First-principles data

We ran DFT-PBEsol on the potassium calcium magnesium arsenide K$_{2}$CaMgAs$_{2}$ (P$\bar{4}$m2) and found that its atomic volume is 29.2 Å3/atom. When LiGaSeS (I2$_{1}$2$_{1}$2$_{1}$) (under biaxial strain of +1.5% in the (001) plane) is calculated with DFT-HSE06, the atomic volume is 21.9 Å3/atom. We ran DFT-PBEsol on InAl$_{2}$PAs$_{2}$ (P3m1) and found that its atomic volume is 23.7 Å3/atom. When bismuth tungstate (Aea2) (P = 4 GPa) is calculated with PET-OMat-S (machine-learned potential), the atomic volume is 13.7 Å3/atom. In the lab, Bi2WO6 (Pca21) at ambient pressure shows a volume of 13.55 Å³/atom (diffraction). We ran DFT-r2SCAN on the barium calcium oxide BaCa$_{3}$O$_{4}$ (Cmmm) and found that its atomic volume is 15.8 Å3/atom. We ran DFT-PBEsol on PbMg$_{3}$SeTe$_{3}$ (Pmm2) (remark: doubtful: two programs disagree under PBEsol) and found that its atomic volume is 34.5 Å3/atom. When P$_{4}$SeTe$_{5}$ (C2/m) is calculated with DFT-HSE06, the atomic volume is 25.8 Å3/atom. When the mercury zinc selenide HgZnSe$_{2}$ (R3m) is calculated with DFT-PBEsol, the atomic volume is 25.5 Å3/atom. We ran r2SCAN+rVV10 on intermetallic Pd$_{2}$CuAl (P4/mmm) and found that its atomic volume is 13.4 Å3/atom. When the nickel aluminum germanide NiAlGe (F$\bar{4}$3m) (uniaxial strain ∥ [110]: +2.4%) is calculated with SevenNet-l3i5 (machine-learned potential), the atomic volume is 15.0 Å3/atom. When TiSi$_{2}$Se$_{6}$ (P$\bar{3}$1m) is calculated with LAK, the atomic volume is 21.3 Å3/atom. When the silver cadmium aluminum selenide AgCd$_{2}$AlSe$_{4}$ (I$\bar{4}$2m) is calculated with DFT-PBEsol, the atomic volume is 26.0 Å3/atom. When Lu4SiGe3O14 (R-3m) is calculated with DFT-PBEsol, the atomic volume is 10.5 Å3/atom. We ran DFT (LDA) on intermetallic LaAg$_{2}$Ga$_{2}$ (I4/mmm) and found that its atomic volume is 19.8 Å3/atom. We ran rev-vdW-DF2 on Ag$_{2}$HgGeTe$_{4}$ (I$\bar{4}$2m) (under biaxial strain of +0.5% in the (100) plane) and found that its atomic volume is 33.8 Å3/atom. We ran DFT-PBEsol on RbO2Cl (Cmcm) and found that its atomic volume is 20.0 Å3/atom. We ran MACE-MPA-0 (machine-learned potential) on the yttrium zirconium gold germanide YZrAu$_{2}$Ge$_{2}$ (P3m1) and found that its atomic volume is 20.2 Å3/atom. We ran PET-OMat-S (machine-learned potential) on intermetallic Sc$_{4}$ZrTiIn$_{6}$ (I4/mmm) and found that its atomic volume is 21.9 Å3/atom. We ran DFT-r2SCAN on the scandium molybdenum nitride ScMoN$_{3}$ (Ama2) (under biaxial strain of +1.5% in the (100) plane) and found that its atomic volume is 13.3 Å3/atom. When rutile (titanium dioxide) (P = 2.5 GPa) is calculated with DFT-PBEsol, the atomic volume is 10.2 Å3/atom. Measurements on TiO2 (P42/mnm) at ambient pressure find a volume of 10.41 Å³/atom (diffraction). When Ta2HfC3 (Immm) is calculated with DFT-PBEsol, the atomic volume is 11.3 Å3/atom. When lithium metaplumbate (C2/c) is calculated with r2SCAN+rVV10, the atomic volume is 12.4 Å3/atom. We ran PET-OMAD-S (machine-learned potential) on the titanium ruthenium tungsten nitride TiRuW$_{2}$N$_{4}$ (Amm2) and found that its atomic volume is 10.0 Å3/atom. When intermetallic Zr$_{2}$Ag$_{2}$AlGa (P$\bar{6}$m2) is calculated with DFT-r2SCAN, the atomic volume is 18.4 Å3/atom.